Compound  Space group  System  Method  Remark  Result  experiment
cubic Al1 Cr4 Cu1 S8  F-43m  biaxial ε$_{∥}$ = +2%, (111) plane  GGA-PBEsol  -  a 9.896 Å; calculated density 3.807 g/cc; mean nearest-neighbor separation 2.307 Å; min. Al–1NN distance 2.275 Å; longest Al bond length in the first coordination shell 2.299 Å; out-of-plane strain ε$_{⊥}$ for the (111) orientation -1.627 %  unstrained Al1 Cr4 Cu1 S8 (F-43m): a = 9.941 Å (300 K, synchrotron powder XRD)
In3GaPAs3  Pmm2  -3% biaxial strain in the (001) plane, other dimensions held  GGA-PBEsol  doubtful: the gap is so narrow that the bands may be inverted  directional harmonic mean hole mass ⟨1/m$_{h}$*⟩⁻¹ 0.046 m_e  -
anatase TiO2  I41/amd  -1% biaxial strain in the (001) plane  PBE0  -  theoretical band gap E$_{g}$ 4.5 eV  unstrained TiO2 (I41/amd): optical gap 3.2 eV (the edge, not the first allowed direct transition, at room temperature, by optical absorption)
Mg2Br3I  P3m1  -  PBE+D3  -  average electronic part of the relative permittivity 3.735  -
InScN2  P3m1  -  PET-OMat-S (machine-learned potential)  without LO-TO splitting  highest optical phonon frequency at Γ 556 cm⁻¹  -
tetragonal Au1 Co1 Mo1 Ti1  P4mm  +1.6% biaxial (001) strain at constant perpendicular cell length  GGA-PBE  -  density of states within about 0.2 eV of the Fermi energy 1.074 states/eV per atom; Fermi velocity averaged over the Fermi surface 2.485 10⁵ m/s; strain energy E$_{s}$ 9.153 meV/atom; mean in-plane normal stress in the tension-positive convention 6.137 GPa  -
InGa2Al2N5  R3m  -  GGA-PBEsol  -  a 3.208 Å; lattice constant c 39.67 Å; calculated density 5.330 g/cc; mean nearest-neighbor separation 1.932 Å; min. Al–1NN distance 1.862 Å; longest Al bond length in the first coordination shell 1.942 Å  -
B2AsSb  R3m  -  GGA-PBEsol  -  calculated density 5.738 g/cc; mean nearest-neighbor separation 2.116 Å; a 3.546 Å; lattice constant c 17.41 Å; ⟨d⟩ from the B site to its 4 NNs 2.174 Å  -